Compound & Symmetry & System & Theory & Remark & Result & experiment \\
\hline
Co$_{2}$Cu & P2/m & (001) face, 12.1 Å film & r2SCAN+rVV10 & doubtful: it includes the strain energy of another functional's geometry & surface formation energy 2.09 J m⁻² & - \\
AuBr & P42/ncm & sheet, 3 layers & PBE0@PBE & - & theoretical band-gap energy 3.23 eV & - \\
MoN$_{2}$Zr & P-6m2 & (11-20) face, 7.5 Å film & PET-OMat-S (machine-learned potential) & - & surface formation energy 1.15 J m⁻² & - \\
ZrHf3O8 & P2/m & N substituting for O (site 3 of 4), 1 in 16 & r2SCAN & - & cell spin magnetic moment 1 Bohr magnetons; maximum local spin moment 0.659 Bohr magnetons & - \\
AlInO$_{4}$Zn & R3m & (11-20) face, 8.2 Å film & PBE & - & mean nearest-neighbour distance 1.924 Å; film thickness (nucleus to nucleus) 6.854 Å; minimum nearest-neighbour distance 1.783 Å & - \\
PtS$_{4}$Sn & C2/m & - & HSE06 & - & theoretical band-gap energy 1.30 eV & - \\
Cr$_{2}$MnS$_{4}$ & I4$_{1}$/amd & neutral antisite Cr on the Mn sublattice, 28-atom cell & LDA & - & average outward displacement of the defect's nearest neighbors -0.007 Å; maximum host-atom displacement 0.032 Å & - \\
N$_{3}$Sc$_{2}$Y & P-3m1 & (10-10) face, 5.6 Å film & LDA & doubtful: it includes the strain energy of another functional's geometry & surface formation energy 3.30 J m⁻² & - \\
NbWSe3Te & P3m1 & Bi substituting for Te, 25% Bi & rVV10 & - & average DOS within approximately ±0.4 eV of the Fermi level 0.398 states/eV per atom & - \\
KSe$_{2}$Ti & R3m & - & PBEsol & - & lattice parameter a 3.731 Å; lattice constant c 22.87 Å; ρ$_{calc}$ 4.427 g/cc; mean nearest-neighbour distance 2.742 Å; minimum nearest-neighbour distance 2.602 Å & - \\
FeB-type SiTi & Pnma & (001) face, 7.4 Å film & PBEsol & - & surface formation energy 2.70 J m⁻² & - \\
Sb$_{4}$Se$_{3}$Te$_{3}$ & Cm & - & HSE06@PBE & doubtful: a single step from semilocal orbitals may not be sound here & theoretical lowest direct bandgap 0.197 eV & - \\
ZnO & F-43m & (110) surface, 4.9 Å film & PBE & - & theoretical band-gap energy 1.51 eV & bulk ZnO (zinc blende, F-43m): band gap = 3.27 eV \\
GaNbS$_{2}$Se$_{2}$ & Pm & ultrathin sheet, 1 layer & HSE03 & - & theoretical lowest direct bandgap 0.476 eV & - \\
Al$_{2}$CO & P-6m2 & (11-20) face, 6.9 Å film & LDA & - & E$_{vac}$ − E$_{VBM}$ 5.47 eV & - \\
TeZn & - & (110) face, 6.6 Å film & PBE & - & surface formation energy 0.26 J m⁻² & surface energy = 0.56 J/m² ((110) face, fracture energy, fracture experiments) \\
BiSbSeTe$_{2}$ & R3m & ultrathin sheet, 2 layers & HSE06 & - & theoretical band-gap energy 0.68 eV & - \\
fergusonite NbO$_{4}$Y & C2/c & - & revTPSS & doubtful: it includes the strain energy of another functional's geometry & E$_{f}$ -3.19 eV/atom & - \\
rock-salt CTa & Fm-3m & (001) face, 6.7 Å film & WC & - & work function φ 3.61 eV & work function = 4.3 eV ((001) face, experiment quoted from Aizawa) \\
Ga$_{3}$Zr & I4/mmm & Al-on-Ga substitution (site 2 of 2), 16.7% Al & PBE & - & average DOS within approximately ±0.4 eV of the Fermi level 0.320 states/eV per atom & - \\
YRe2SiC & Cmcm & - & MACE-MPA-0 (machine-learned potential) & - & cell volume per atom 15.7 Å3/atom & - \\
AgCoCu & P3m1 & (11-20) face, 6.6 Å film & r2SCAN & not the ground state & average DOS within approximately ±0.2 eV of the Fermi level 0.473 states/eV per atom; spin polarization near E$_{F}$ -43.84 %; maximum local spin moment 2.022 Bohr magnetons & - \\
Cd$_{2}$SeTe & P3m1 & (11-20) face, 8.9 Å film & PBE0@PBE & - & theoretical lowest direct bandgap 2.928 eV & - \\
Cu3Au-type Ni$_{3}$Pt & - & (111) face, 6.3 Å film & PBE & doubtful & average DOS within approximately ±0.2 eV of the Fermi level 1.819 states/eV per atom; spin polarization near E$_{F}$ -75.35 % & - \\